First-principles data

inverse perovskite lithium barium hydride | r2SCAN | calculated energy band gap 2.9 eV
VMnB₂ in Amm2 | r2SCAN (remark: doubtful) | volume per atom 9 Å3/atom
GeBi₂Se₂Te₂ in R3m | rev-vdW-DF2 | length of lattice vector a 4.222 Å | lattice constant c 40.39 Å | crystallographic density Dx 7.221 g/cc | mean nearest-neighbour distance 2.952 Å | mean interlayer d-spacing 13.46 Å
GeSi₅ in P1̄ | HSE06@PBE | calculated widest band gap in the vicinity of the Fermi level 1.145 eV | calculated E_LUMO − E_HOMO 1.145 eV
corundum-type indium oxide(0001), t_film = 7.3 Å | TPSS | electron affinity χ 4.7 eV [lab value: In2O3 (Ia-3): electron affinity 4.45 eV]
hexagonal-diamond Ge in P63/mmc, (11-20) surface, 4.0 Å film, hydrogen-capped | PET-OMAD-S (machine-learned potential) | surface formation energy with respect to the bulk and H₂ molecules 0.316 J/m2
Pb₂SSe(110) in P4/mmm, t_film = 6.0 Å | PBEsol | calculated energy band gap 1.3 eV [lab value: bulk PbS0.5Se0.5 (alloy, Fm-3m): band gap 0.33 eV (300 K)]
PtSSe in P3m1 | PBEsol (remark: doubtful: the average over energy may be far from the value at the Fermi level itself, and can even change the other way) | density of states within about 0.4 eV of the Fermi energy 0.201 states/eV per atom
Pt₂ZnAg in P4/mmm, neutral zinc-on-platinum antisite defect, 32 atoms per supercell, pure elements as reference | LDA (remark: doubtful: it includes the strain energy of another functional's geometry) | formation enthalpy -0.5 eV
Ti₂TaVSi₄ in Pmmm | PBEsol | density of states within about 0.4 eV of the Fermi energy 0.592 states/eV per atom
Ge3Si5 in P3m1, Sb substituting for Si (site 1 of 5), under -3% of biaxial strain in the (0001) plane, 1 in 20 | r2SCAN | calculated E_LUMO − E_HOMO 0.000 eV
manganese(III) oxide in Ia3̄, neutral copper at an interstitial site, Mn-rich environment, 40 atoms per supercell | BLYP (remark: doubtful: it includes the strain energy of another functional's geometry) | formation enthalpy 3.9 eV